First-principles data

compound	space group	case	theory	result	measured
tetragonal CdB$_{2}$Te$_{4}$	I422	-	AM05	density of states within about 0.2 eV of the Fermi level 0.133 states/eV per atom	-
hexagonal AuYO$_{2}$	P6$_{3}$/mmc	+3% uniaxial strain along [11-20]	AM05	hole mass (harmonic mean over directions) 0.774 m_e	-
HfFe6Ge6	P6/mmm	-2.4% biaxial strain in the (10-10) plane, other dimensions held	DFT-PBEsol	density of states within about 0.4 eV of the Fermi level 0.920 states/eV per atom; spin polarisation near the Fermi level -44.46 %; largest spin moment on one atom 1.253 μB; mean in-plane stress, positive in tension -12.07 GPa	unstrained HfFe6Ge6 (P6/mmm): ordered moment 1.9 μB (for Fe, powder neutron diffraction at low temperature)
monoclinic C$_{6}$H$_{6}$N$_{2}$O$_{4}$S	Cc	at 4.5 GPa	r2SCAN+D3(BJ)	volume 8.5 Å³/atom	C6H6N2O4S (Cc) at ambient pressure: volume 10.65 Å³/atom (291 K, diffraction)